Calculated properties

Calculations on C2H6Br5SeTa (Cmc2_1, no. 36) with r2SCAN+rVV10 yield a volume per atom of 19.6 Å3/atom.
Calculations on MoO3 (Cmcm, no. 63) (under uniaxial strain of +1% in the [010] direction) with rev-vdW-DF2 yield a volume per atom of 12.8 Å3/atom. In the lab, unstrained MoO3 (Pnma) shows a volume of 12.69 Å³/atom (diffraction).
With r2SCAN+D3(BJ), we obtain for As4SO7 (P-1, no. 2) a volume per atom of 16.3 Å3/atom.
With GGA-PBEsol, we obtain for Rb2FrSbTe4 (I-42m, no. 121) a volume per atom of 43.4 Å3/atom.
With HSE, we obtain for MoAg2LiO3F3 (R3, no. 146) a volume per atom of 13.6 Å3/atom.
With r²SCAN, we obtain for WCa3O6 (P2_1/c, no. 14) (under uniaxial strain of +2.4% in the [100] direction) a volume per atom of 13.1 Å3/atom. When unstrained WCa3O6 (P21/c) is measured, the volume is 12.91 Å³/atom (diffraction).
Calculations on Cr4Mo2V3 (P-3m1, no. 164) (at a pressure of 5 GPa) with GGA-PBEsol yield a volume per atom of 12.4 Å3/atom.
Calculations on Hg2Mg3STe4 (R3m, no. 160) (under uniaxial strain of +2% in the [1-100] direction) with HSE yield a volume per atom of 32.4 Å3/atom.